Computed values

Calculations on In₂GeTe in I4̄2d, no. 122 with r2SCAN+rVV10 with the gap of HSE06, with independent particles yield an Im(ñ) of the film at 365 nm of 1.87 and an index of refraction of the film at 365 nm of 3.37. Calculations on the A15 V₃Co(211) surface (without spin polarization) with r2SCAN meta-GGA yield a vacuum work function of 4.17 eV. Calculations on double perovskite Ba2ScTaO6 in Fm-3m with DD-r2SCANH with spin-orbit coupling yield a smallest vertical gap relative to the band gap Eg, both from DD-r2SCANH of 0.00 eV. Calculations on ordered ZnTe₀.₈Se₀.₂ in P3m1, no. 156 with r2SCAN+rVV10 with the gap of HSE06, with independent particles yield a largest principal static electronic refractive index n(0) of 2.70 and a Wemple–DiDomenico oscillator energy of 5.0 eV. With r2SCAN+rVV10, we obtain for MgSb2 in C2/m a D_calc of 5.51 g/cm^3, a ΔE vs. competing phases of 210 meV per atom, a crystal binding energy relative to isolated atoms of 2.53 eV per atom and an electronic density of states at the Fermi level N(EF) of 0.36 per eV per atom. Calculations on the (0001) surface of La5ZnPb3 in P63/mcm with r2SCAN meta-GGA yield a surface energy γ of 0.78 J m-2. With r2SCAN meta-GGA, we obtain for LiScSiO4 in Pnma an average volume per atom of 10.7 Å³/atom. Measurements on it find a volume of 10.70 Å³/atom (diffraction). Calculations on Mg3HgTe4 in P-43m with HSE06 hybrid DFT yield a theoretical band gap Eg of 1.95 eV. With r2SCAN with independent particles and HSE06's gap, we obtain for zinc aluminum oxide (ZnAl₁₀O₁₆) in R3m, no. 160 an Abbe number (νd) of 79.3, a polarization anisotropy of the absorption onset of 0.21 eV, an IPA optical dielectric constant of 2.88, a maximum theoretical power conversion efficiency (PCE) of a solar absorber layer 500 nm thick of 0.0 % and an abs. coeff. (589 nm) of 0.00 per μm. Calculations on chalcopyrite magnesium silicon arsenide with r2SCAN meta-GGA yield a κ_lat along the a axis at 300 K from the phonon Boltzmann equation in r2SCAN of 20.92 W m⁻¹ K⁻¹, a phonon thermal conductivity along b at 300 K from r²SCAN Boltzmann transport calculations of 20.92 W m⁻¹ K⁻¹, a c-axis κ_lat at 300 K from first-principles Boltzmann transport (r²SCAN) of 21.35 W m⁻¹ K⁻¹, a thermal-conductivity-weighted median phonon mean free path at 300 K from r2SCAN BTE calculations of 232.0 nm, an isotopically pure average lattice thermal conductivity at 300 K (r2SCAN, BTE) of 21.30 W m⁻¹ K⁻¹ and a four-phonon contribution to the total scattering rate of heat-carrying phonons at 300 K (r2SCAN) of 10.8 %. Calculations on Sc₂OSe₂ in Pnma, no. 62 (temperature: 300) with Boltzmann equation in r2SCAN yield a Tr(κL)/3 at 300 K from DFT (r2SCAN) and the Boltzmann transport equation of 3.58 W m⁻¹ K⁻¹, a lowest principal lattice thermal conductivity at 300 K from the phonon Boltzmann equation with r2SCAN force constants of 1.86 W m⁻¹ K⁻¹, a κL anisotropy (max/min) at 300 K from the r²SCAN phonon BTE of 3.33, a r2SCAN average phonon linewidth-to-frequency ratio at 300 K of 1.9 % and a wave-like tunneling fraction of the lattice thermal conductivity at 300 K calculated with r2SCAN of 7.25 %. Calculations on strontium zinc arsenide (SrZn₂As₂) in P3̄m1, no. 164 with ensemble Monte Carlo (on r2SCAN's valleys corrected by HSE06) (remark: with couplings borrowed from higher states) yield a v_drift (electrons, F = 20 kV/cm) of 1.037 10⁷ cm/s. Calculations on monazite-type bismuth arsenate with r2SCAN meta-GGA yield an E_form of -1.42 eV per atom. As measured, BiAsO4 (phase not stated) has a formation enthalpy of -795.21 kJ/mol (298.15 K). Calculations on dysprosium fluorosulfide (DySF) in P4/nmm, no. 129 with HSE06 hybrid DFT (remark: 4f levels left out) yield a theoretical Eg^dir of 2.16 eV and a theoretical energy gap including spin-orbit interaction of 2.07 eV. Calculations on tetragonal PbVO₃ with HSE06, on the structure from r2SCAN+U, of the electrons alone, at long wavelengths yield an index of refraction calculated with HSE06 of 2.270 and a HSE06 birefringence of 0.028. Calculations on ScZrOs₂ intermetallic in Fm3̄m, no. 225 with r2SCAN meta-GGA yield a r2SCAN plasma frequency of 6.25 eV, a ρ(300 K) for 8 nm × 8 nm wire from r2SCAN of 14.8 micro-ohm cm, a phonon-limited resistivity at 77 K from the Ziman formula (r2SCAN) of 0.74 micro-ohm cm, an electron transport lifetime τtr at 300 K (Drude model, r2SCAN) of 25.1 fs, a phonon-limited (1/ρ)(dρ/dT) at T = 300 K of 0.367 % per K and a maximum-to-minimum directional resistivity ratio from the r²SCAN functional of 1.00.